Simulation summary

KAg2IrCl6 in R-3 / r2SCAN+rVV10 / r.m.s. amplitude of thermal vibration of Cl along the c-axis at T = 298 K 0.193 Å / r.m.s. amplitude of thermal vibration of Cl transverse to the c-axis at T = 298 K 0.167 Å
Ag₂ZrTe₃ in No. 12 / r2SCAN+SOC (remark: The undoped crystal's own electrons and holes change the coefficient by 10 μV/K or more up to 10¹⁹ per cm³ at 600 K and up to 10²⁰ at 900 K, and the second set's often at heavier doping and lower temperature too. Those values hang on the gap, and on giving electrons and holes the same relaxation time. r2SCAN usually makes a gap too narrow. HSE06 gives these bands a gap of 0.77 eV) / thermoelectric power of the undoped crystal along its least conducting principal axis at room temperature 390 uV/K / thermoelectric power of the undoped crystal along its least conducting principal axis at 600 K 205 uV/K / thermoelectric power of the undoped crystal along its least conducting principal axis at 900 K 131 uV/K
Y7ScO12 in C2/c, holes / HSE06+SOC (remark: The holes are so heavy that they may hop rather than move in bands, which the calculation assumes) / thermoelectric power at 600 K and a carrier density of 1e+18 cm⁻³ 806 uV/K / thermoelectric power at 600 K and a carrier density of 1e+19 cm⁻³ 608 uV/K / thermoelectric power at 600 K and a carrier density of 1e+20 cm⁻³ 409 uV/K / thermoelectric power at 600 K and a carrier density of 1e+21 cm⁻³ 209 uV/K
ZnGa2Te2Se2 in P1, at 300 K / r2SCAN+rVV10 / intragranular κ_lat along the a axis (grain size 100 nm) 3.0 W/m-K / lattice thermal conductivity along the b axis within a single 100 nm grain 3.2 W/m-K / phonon thermal conductivity in the c direction inside one 100 nm grain 3.8 W/m-K
BaGaAlS₄ in No. 125 / r2SCAN+rVV10 / r.m.s. amplitude of thermal vibration of S along the c-axis at T = 298 K 0.096 Å / r.m.s. amplitude of thermal vibration of S transverse to the c-axis at T = 298 K 0.111 Å
Mg₂FeO₄ in No. 65 / r2SCAN+U and HSE06 / ν of the strongest IR band 456 cm-1 / IR intensity of the most intense mode 1380 km/mol / total IR intensity 4070 km/mol / maximum polar-mode LO frequency ωLO 741 cm-1
GaPSe₂S₂ in No. 1, evaluated at temperature T = 600 K / r2SCAN+rVV10 / 50% quantile of the κL-weighted phonon frequency distribution 41 cm-1 / 90% quantile of the κL-weighted phonon frequency distribution 82 cm-1
Ba₂CdB₆O₁₂ in No. 148 / r2SCAN meta-GGA / maximum polar-mode LO frequency ωLO 1520 cm-1
Y₂SnTe₄ in No. 12 / r2SCAN+rVV10 and r2SCAN / ν of the strongest IR band 137 cm-1 / IR intensity of the most intense mode 710 km/mol / total IR intensity 2644 km/mol / maximum polar-mode LO frequency ωLO 196 cm-1
BaSnF6 in R-3, at 300 K / r2SCAN meta-GGA / intragranular κ_lat along the a axis (grain size 100 nm) 1.6 W/m-K / lattice thermal conductivity along the b axis within a single 100 nm grain 1.6 W/m-K / phonon thermal conductivity in the c direction inside one 100 nm grain 2.2 W/m-K
gamma-tellurium dioxide, evaluated at temperature T = 300 K / r2SCAN meta-GGA / median mean free path of heat-carrying phonons 23 nm / median heat-carrier speed 2.1 km s⁻¹ / median heat-carrier lifetime 11 ps
CuPtAsS₂ in No. 36, positive charge carriers (holes) / HSE06+SOC / maximum S²σ/τ at 600 K for abs(S) ≥ 100 μV/K 8.4 ×10¹⁰ W/(m K² s)
Sr₅P₈ in No. 12 / r2SCAN and r2SCAN+rVV10 / static dielectric constant ε0 17
Fe₃Sb₄O₆F₆ in No. 160 / r2SCAN+U and HSE06 (remark: has imaginary modes) / ion-clamped dielectric constant 3.29 / refractive index 1.81 / birefringence 0.003 / sub-bandgap reflectance 0.084 / electronic part of the polarisability (αel) 29.5 Å³ per formula unit / maximum polar-mode LO frequency ωLO 780 cm-1
CaLaFeSnO6 in Pc / r2SCAN+U and HSE06 / static dielectric constant ε0 23
SrIr₂Ge₂ in No. 139 / r2SCAN meta-GGA / percentage change in lattice constant a for a volume change of 1% 0.19 / percent expansion of the c axis for 1% volume expansion 0.62
β-Sn in I41/amd / r2SCAN meta-GGA / r.m.s. amplitude of thermal vibration of Sn along the c-axis at T = 298 K 0.147 Å / r.m.s. amplitude of thermal vibration of Sn transverse to the c-axis at T = 298 K 0.126 Å
Cu2WO4 in P-1, holes / HSE06+SOC (remark: The holes are so heavy that they may hop rather than move in bands, which the calculation assumes) / thermoelectric power at 900 K and a carrier density of 1e+18 cm⁻³ 788 uV/K / thermoelectric power at 900 K and a carrier density of 1e+19 cm⁻³ 590 uV/K / thermoelectric power at 900 K and a carrier density of 1e+20 cm⁻³ 391 uV/K / thermoelectric power at 900 K and a carrier density of 1e+21 cm⁻³ 191 uV/K
ZrOSe in No. 198 / r2SCAN meta-GGA / powder SHG coefficient 31.4 pm/V / max. d_SHG (all polarizations parallel) 42.9 pm/V / refractive index 2.865 / Miller δ 0.084 pm/V
RhSF in P3m1 / r2SCAN and r2SCAN+rVV10 / refractive index for light polarized perpendicular to the c axis 3.336 / n (E ∥ c) 2.015
Rh(SO4)F in P-1 / r2SCAN+SOC (remark: The undoped crystal's own electrons and holes change the coefficient by 10 μV/K or more up to 10¹⁸ per cm³ at 900 K, and the second set's often at heavier doping and lower temperature too. Those values hang on the gap, and on giving electrons and holes the same relaxation time. r2SCAN usually makes a gap too narrow. HSE06 gives these bands a gap of 3.23 eV) / Seebeck coefficient at zero doping and T = 900 K -397 uV/K
CuAlCr₄Se₈ in No. 216 / r2SCAN meta-GGA / Cu-projected mean phonon frequency 125 cm-1 / Al-projected mean phonon frequency 296 cm-1 / Cr-projected mean phonon frequency 226 cm-1 / Se-projected mean phonon frequency 162 cm-1
Se₂O₂F₂ in No. 5 / r2SCAN+rVV10 and r2SCAN / elastic tensor component C11 38.5 GPa / elastic tensor component C12 3.0 GPa / elastic tensor component C13 6.6 GPa / elastic tensor component C22 52.3 GPa / elastic tensor component C23 5.5 GPa / elastic tensor component C33 33.1 GPa
calcite-type GaBO3 in R-3c / r2SCAN meta-GGA / volume 9 Å^3/atom; vs experiment: volume = 8.53 Å³/atom (100 K, diffraction)